When InGaBiCl [P6₃mc, no. 186] is calculated with HSE06@PBE, the calculated smallest valence-to-conduction band gap at the same k-point is 0.188 eV.
We ran DFT-PBE on Cd4SSeTe2 [Pm] (at 1.5 GPa) and found that its mean atomic volume is 30 A^3/atom.
When Mn₃Co₂Ni₇ [P2/m, no. 10] (+1.6% biaxial strain in the (001) plane) is calculated with DFT-PBEsol, the mean atomic volume is 11 A^3/atom.
We ran DFT-PBE on KCrP2S7 [C2] and found that its net magnetization is 0.3 μB per atom.
We ran DFT-PBEsol on ZrVSi₂ [Pmc2₁, no. 26] and found that its density ρ is 5.410 g/cm^3, its mean nearest-neighbour distance is 2.487 Å, its length of lattice vector a is 3.684 Å, its b is 5.043 Å, its c lattice constant is 6.554 Å and its ⟨d⟩ from the V site to its 7 NNs is 2.639 Å.
When PbSi₃C₂Ge₂ [Cm, no. 8] is calculated with DFT-PBE (remark: doubtful: it includes the strain energy of another functional's geometry), the formation enthalpy is 0.3 eV per atom.
We ran DFT-r2SCAN on Fe₄Ni [Fmmm, no. 69] (+2% biaxial strain in the (001) plane) and found that its net magnetization is 2.3 μB per atom. Experiment gives unstrained Fe0.8Ni0.2 (alloy) a saturation moment per atom of 2.22 μB.
When SiC [P6₃/mmc, no. 194] is calculated with vdW-DF-C09, the mean atomic volume is 9 A^3/atom. Experimentally, SiC (R3m) has a volume of 10.33 Å³/atom (diffraction).